Crystal	Symmetry	Case	Method	Result	experiment
RbKZn2As2	P-3m1	-	DFT (PBEsol)	frequency of the lowest Γ-point optical mode (negative values denote imaginary frequencies) 42.42 1/cm; direction-averaged lattice contribution to the thermal conductivity at 300 K 2.954 W m⁻¹ K⁻¹; phonon thermal conductivity κ_ph in the plane normal to c at 300 K 3.853 W m⁻¹ K⁻¹; κ_L,c(300 K) 1.156 W m⁻¹ K⁻¹; Tr(κ_L)/3 at 300 K with zero isotopic mass variance 3.004 W m⁻¹ K⁻¹	-
Al2 B1 Ga1 N4	R3m, rhombohedral	-	PET-OMat-S (machine-learned potential)	frequency of the lowest Γ-point optical mode (negative values denote imaginary frequencies) 123.2 1/cm	-
B4 In1 N1 P4	R3m, rhombohedral	-	DFT (PBEsol)	frequency of the lowest Γ-point optical mode (negative values denote imaginary frequencies) 82.53 1/cm	-
delafossite CuAlO2	R-3m, rhombohedral	+1.5% biaxial strain in the (10-10) plane, other dimensions held	rigid-ion Morse (force field)	frequency of the lowest Γ-point optical mode (negative values denote imaginary frequencies) -43.87 1/cm	-
Ga1 Pb1 Ti4	P-6m2, hexagonal	-	HSE03	frequency of the lowest Γ-point optical mode (negative values denote imaginary frequencies) 75.50 1/cm	-
Al1 Fe4 Si2 V1	R-3m, rhombohedral	-2.25% biaxial strain in the (10-10) plane	HISS	frequency of the lowest Γ-point optical mode (negative values denote imaginary frequencies) 245.1 1/cm	-
Al2 Ga1 N4 Y1	Pmm2, orthorhombic	-	r2SCAN meta-GGA	frequency of the lowest Γ-point optical mode (negative values denote imaginary frequencies) 131.2 1/cm; one-third of the trace of the high-frequency dielectric tensor 5.400; directionally averaged long-wavelength refractive index 2.324	-
B1 W2	I4/mcm, tetragonal	+3% uniaxial strain along [100]	r2SCAN meta-GGA	frequency of the lowest Γ-point optical mode (negative values denote imaginary frequencies) -94.64 1/cm	-
Al8 Cu1 Ru1 W2	P312, trigonal	-	MACE-MPA-0 (machine-learned potential)	frequency of the lowest Γ-point optical mode (negative values denote imaginary frequencies) 80.85 1/cm	-
Hf2Ge	I4/mcm	+0.5% uniaxial strain along [110]	HSE06 hybrid DFT	frequency of the lowest Γ-point optical mode (negative values denote imaginary frequencies) 78.28 1/cm	-
Mo2N	P-31m	-	PET-OMat-S (machine-learned potential)	frequency of the lowest Γ-point optical mode (negative values denote imaginary frequencies) 118.9 1/cm	-
thorianite (ThO2)	-	-	DFT (PBEsol)	frequency of the lowest Γ-point optical mode (negative values denote imaginary frequencies) 282.9 1/cm; direction-averaged lattice contribution to the thermal conductivity at 300 K 17.76 W m⁻¹ K⁻¹; Tr(κ_L)/3 at 300 K with zero isotopic mass variance 17.78 W m⁻¹ K⁻¹	thermal conductivity = 14 W/(m K) (300 K)
Hf1 Pt1 Se6 Sn1	R3, rhombohedral	+1.2% biaxial strain in the (0001) plane	HSE06+D3(BJ)	frequency of the lowest Γ-point optical mode (negative values denote imaginary frequencies) 32.61 1/cm	-
ordered In0.25Ga0.75P	Pm, monoclinic	at 6 GPa	PBE0	frequency of the lowest Γ-point optical mode (negative values denote imaginary frequencies) 55.43 1/cm	-
As7 Ga3 In4	R3m, rhombohedral	-	r2SCAN meta-GGA	frequency of the lowest Γ-point optical mode (negative values denote imaginary frequencies) 27.73 1/cm; direction-averaged lattice contribution to the thermal conductivity at 300 K 14.45 W m⁻¹ K⁻¹; phonon thermal conductivity κ_ph in the plane normal to c at 300 K 15.71 W m⁻¹ K⁻¹; κ_L,c(300 K) 11.91 W m⁻¹ K⁻¹; Tr(κ_L)/3 at 300 K with zero isotopic mass variance 14.53 W m⁻¹ K⁻¹	-
BaBe2P2	I4/mmm	-	MACE-MPA-0 (machine-learned potential)	frequency of the lowest Γ-point optical mode (negative values denote imaginary frequencies) 108.0 1/cm	-